Formula	Symmetry	System	measured	Method	Remark	E_vac − E_CBM [eV]
rock-salt ZnO	Fm-3m	(001) surface, 4.3 Å film	ZnO (P63mc): electron affinity 4.35 eV (approximate)	HSEsol	-	3.88
orthorhombic Ge2N2O	Cmc21	(010) slab, film thickness 11.7 Å	-	DFT (LDA)	-	5.16
InB2N3	-	neutral N vacancy in a sheet, cell size N_atoms = 24	-	DFT-PBE	doubtful	3.28
monoclinic W2S3Se	Cm	freestanding sheet, thickness of 2 layers	-	DFT-r2SCAN	doubtful	3.62
rhombohedral InGaSSe	R3m	freestanding sheet, thickness of 3 layers	-	HSE06@PBE	doubtful	5.11
byströmite (magnesium antimonate)	-	(100) slab, film thickness 9.4 Å	-	DFT-r2SCAN	-	6.17
BiSb3Te6	-	neutral Te vacancy (site 1 of 6) in a sheet, 20-atom cell	-	HSE06@PBE	doubtful	4.14
monoclinic hafnium zirconate (HfZrO4)	P21/m	(010) slab, film thickness 7.1 Å	-	DFT-PBEsol	-	2.34
elemental silicon (Si)	-	(110) slab, d_slab = 7.7 Å, hydrogen termination	-	DFT (LDA)	-	3.75
monoclinic gallium sesquioxide	-	(100) slab, film thickness 12.1 Å	electron affinity 4 eV (single crystal, (100) face, photoemission spectroscopy)	revPBE+D3(BJ)	-	4.96
tetragonal SrCaPBr	P4/mmm	(110) slab, film thickness 6.1 Å	-	DFT-PBEsol	-	2.67
ZrPtS2Se2	Pm	sheet, 1 layer	-	DFT (LDA)	doubtful	5.48
HfSnO4	I41md	(110) surface, 4.8 Å film	-	DFT-PBEsol	-	5.47
indium monoantimonide (InSb)	-	thin (110)-oriented layer, roughly 9 angstroms thick	-	DFT-HSE06	-	3.66
cubic Cs2PtH6	Fm-3m	(110) slab, film thickness 9.4 Å	-	DFT-PBEsol	-	1.48
rhombohedral InAlP2	R3m	(11-20) slab, film thickness 9.9 Å	-	DFT-r2SCAN	-	4.26
orthorhombic boron monophosphide (BP)	Fmm2	freestanding sheet, 1-layer	-	r²SCAN+rVV10	-	4.17
SnGeSi4	Imm2	(010) surface, 4.0 Å film, hydrogen-capped	-	DFT (LDA)	-	3.19
tetragonal Zn5Se4Te	I-4m2	(100) slab, film thickness 6.2 Å	-	DFT-PBE	-	3.79
α-tin(II) oxide	P4/nmm	freestanding sheet, 1-layer	SnO (P4/nmm): electron affinity 3.8 eV (printed film about 4 nm thick, UPS)	DFT (LDA)	-	2.48
trigonal Al2AsBi	P3m1	(11-20) slab, film thickness 12.8 Å	-	PBE+D3	-	3.77
monoclinic BiAlO3	C2/m	(100) slab, film thickness 11.8 Å	-	PW91	-	3.48
orthorhombic InAl2P2As	Imm2	(100) slab, film thickness 8.0 Å	-	DFT-HSE06	-	3.88
disilver oxide (Ag2O)	-	thin (111)-oriented layer, roughly 8 Å in thickness, outermost O sites occupied by S	-	optB86b-vdW	-	4.45